DFT results

[r2SCAN, corrected for spin-orbit coupling] Li₂WO₃(TeO₃) (space group P2₁/c): formation energy from the elements = -2.0 eV per atom
[DFT (r2SCAN)] weissbergite (TlSbS₂): cell parameter along the b axis = 6.457 Å, c-axis lattice parameter = 11.879 Å, unit cell angle ∠(b, c) = 101.21 deg, beta = 97.33 deg, unit cell angle ∠(a, b) = 104.07 deg; vs experimental value: a = 6.123, b = 6.293, c = 11.838 Å (on the paper's own axes)